Simulation summary

[LDA] Sr₄Sn₃Si (#25), uniaxial strain ε = -1.5% along [001]: average volume per atom = 31 Å³/atom
[OFR2] VMnPd₆ (#123): density of states within about 0.2 eV of the Fermi energy = 0.680 states/eV per atom, electron spin polarization in an energy window around EF = 22.98 %, largest local magnetic moment (spin contribution) = 4.000 Bohr magnetons
[PBEsol] copper germanium sulfide (#44), ε_biax = +1% in the (001) plane: density of states within about 0.2 eV of the Fermi energy = 0.111 states/eV per atom, E_strained − E_unstrained = 0.963 meV atom⁻¹, mean in-plane stress σ∥ (positive = tensile) = 0.910 GPa
[vdW-DF3-opt2] eta-AuSn₄ (#68), sheared by +3.6% between the [001] and [100] axes: computed bandgap energy = 0.0 eV
[r2SCAN+D3(BJ)] Bi₄SSe₃Te₂ (#160): crystallographic density Dx = 7.454 g/cm^3, mean distance to the closest neighbouring atom = 2.932 Å, unit cell dimension a = 4.208 Å, c lattice constant = 59.28 Å, mean first-shell distance at the Bi site = 2.990 Å
[PBEsol] W₃Co₄Ag (#156), at the lattice parameters of Ti₃Co₄Ag: mean distance to the closest neighbouring atom = 2.492 Å, average of the 12 shortest interatomic distances from the W site = 2.709 Å
[LDA] YLuBi₂ (#123): density of states within about 0.2 eV of the Fermi energy = 0.140 states/eV per atom
[HSE06+D3] C₁₀H₁₀Br₄N₂Pt (#12), sheared by +3% between the [001] and [010] axes: computed direct band gap = 1.782 eV, E_strained − E_unstrained = -0.056 meV atom⁻¹, τ = 0.010 GPa
[AM05] Co₃Pt (#139), uniaxial strain ε = -1.5% along [001]: magnetic moment per atom = 1.4 Bohr magnetons per atom
[r2SCAN] MnCo₄Ga₃ (#47), ε_biax = +2.4% in the (100) plane (remark: doubtful): magnetic moment per atom = 0.6 Bohr magnetons per atom
[PET-MAD-S 1.6 (machine-learned potential)] In₃Sb₂Te (#194) (remark: without LO-TO splitting): highest-frequency Γ mode without LO–TO splitting = 120 cm⁻¹
[PBEsol] KLaTi₂O₆ (#225): average volume per atom = 12 Å³/atom
[r2SCAN+D3(BJ)] Sc2Si4O11 (P-1), at 1.5 GPa: average volume per atom = 14 Å³/atom
[BEEF-vdW] Sr₂AsBr (#166): lowest q = 0 optical phonon frequency ν_opt (minus sign if imaginary) = 58.94 cm⁻¹
[PBEsol] LaNiO3 (Imma): density of states within about 0.2 eV of the Fermi energy = 0.362 states/eV per atom
[r2SCAN] CuLaOTe (#129): crystallographic density Dx = 7.029 g/cm^3, mean distance to the closest neighbouring atom = 2.524 Å, unit cell dimension a = 4.175 Å, c lattice constant = 9.378 Å, average of the 4 shortest interatomic distances from the La site = 2.399 Å [measured: a = 4.181, c = 9.344 Å]
[TASK] C₆H₆O₇ (#19), under 1.5 GPa pressure (remark: doubtful): harmonic average of the effective mass of holes over crystal directions = 8.161 m_e
[PBEsol+DMFT] MnPtZn₂ (#123), under 2.5 GPa pressure: highest long-lived on-site d-electron moment in the paramagnetic (PM) phase = 3.397 Bohr magnetons, max. instantaneous d moment = 3.540 Bohr magnetons
[HSE06] V₅Al₂C₃ (#166), sheared by +4.5% between the [11̄00] and [112̄0] axes: computed bandgap energy = 0.0 eV
[r2SCAN] Y₂PdZnO₆ (#148): conduction-band effective mass = 2.22 m_e
[r2SCAN] Cu₃Sn (#194): unit cell dimension a = 5.529 Å, c lattice constant = 4.257 Å, crystallographic density Dx = 9.117 g/cm^3, mean distance to the closest neighbouring atom = 2.613 Å [measured: Cu3Sn (orthorhombic Cu3Ti type, Pmmn): density 8.9 g/cm³]
[r2SCAN] CrGaF₆ (#148): computed bandgap energy = 3.0 eV
[PET-MAD-S 1.6 (machine-learned potential)] YSc₄GaN₆ (#10): ΔEf = -1.8 eV atom⁻¹
[PBEsol] Co₂PtGa₃ (#123), at the lattice parameters of Ru₂PtGa₃: magnetic moment per atom = 0.2 Bohr magnetons per atom
[PET-MAD-S 1.6 (machine-learned potential)] Sn₄PbSe₅ (#87): average volume per atom = 28 Å³/atom
[HSE06] BaCdBiF (#129): computed direct band gap = 0.803 eV
[MN15] KTlC2O6 (R-3): strong-absorption onset (α = 10 μm⁻¹) = 6.684 eV, reflectance R at λ = 589 nm = 5.757 %, refractive index at 589 nm = 1.631, extinction coefficient κ (λ = 589 nm) = 0.000, refractive index at 193 nm = 2.136, extinction coefficient κ (λ = 193 nm) = 0.119
[PBEsol] ScBiO₄ (#65), under 4 GPa pressure: conduction-band effective mass = 0.22 m_e
[MEAM (force field)] Co₅Al₆ (#71): average volume per atom = 13 Å³/atom
[PET-OMat-S (machine-learned potential)] ZrV₂Te₄ (#12) (remark: not the ground state): Hill-averaged shear modulus GH = 29.81 GPa, E_Hill = 73.57 GPa, isotropic Poisson ratio (VRH) = 0.234, longitudinal sound velocity vl (polycrystalline) = 3.675 km s⁻¹, shear sound speed (polycrystalline) = 2.166 km s⁻¹, Debye temperature from elastic constants = 240.4 K
[PBEsol] MoCrPt₆ (#123), +3% biaxial strain parallel to (100), zero out-of-plane strain: magnetic moment per atom = 0.5 Bohr magnetons per atom
[r2SCAN+rVV10] Cr2Co5Ni (I4/mmm): average volume per atom = 11 Å³/atom